Compound; Space group; System; Method; Remark; Ionization potential [eV]; expt.
4H-GaSe; -; two-dimensional crystal, 1L nanosheet; PBE+D4; -; 5.90; GaSe (P-6m2): ionisation energy = 5.4 eV (ultraviolet photoemission in ultrahigh vacuum)
(111) diamond cubic Si surface; -; d_slab = 6.3 Å, hydrogen termination; rSCAN; -; 5.10; -
(11-20) InGaSb2 surface; P3m1; 8.9 Å thick film; DFT-PBEsol; -; 4.80; -
NbS2I2; -; tellurium incorporated on the iodine sublattice (TeI) in a sheet, dopant: Te, 8.33%; DFT-PBEsol; -; 5.27; -
Ge4H; -; two-dimensional crystal, outermost H replaced by Cl; DFT-PBEsol; -; 5.82; -
SrSO3; P21/m; (010) surface, 7.9 Å film; vdW-DF2; -; 6.15; -
(110) zinc-blende AlP surface; F-43m; 9.7 Å thick film; PBE+D3(BJ); -; 5.72; -
(100) rutile SnO2 surface; -; 9.5 Å thick film; DFT-PBEsol; -; 8.08; SnO2 (rutile, P42/mnm): ionisation energy = 8.5 eV
CdI2-type HfS2; -; two-dimensional crystal, 2 ML; PBE+D3(BJ); -; 6.33; -
CdSbSe3; C2/m; two-dimensional crystal, 2 ML; PBE+D3(BJ); doubtful: the cells may differ in a second way, such as a distortion that only some of them made, so their differences needn't come from the stated change; 5.79; -
In12TeSe10S; -; two-dimensional crystal; PBE0@PBE; -; 6.71; -
(110) zinc-blende ZnTe surface; -; 10.9 Å thick film; RPBE+D3(BJ); -; 5.13; ionisation energy = 5.76 eV ((110) face)
(110) zinc-blende AlSb surface; -; 4.4 Å thick film; HSE06@PBE; -; 5.49; ionisation energy = 5.22 eV (single crystal, (110) face, 2e+17 carriers per cm³, 300 K, p-type, photoemission threshold)
cubic Ag2O; Pn-3m; (111) surface, 5.6 Å film; LAK; -; 5.54; -
Hf2ZrSe6; P-31m; two-dimensional crystal, 2 ML; r2SCAN+D3(BJ)-ATM; -; 5.91; -
(100) LuInO3 surface; C2/m; 17.5 Å thick film; DFT-PBE; -; 6.22; -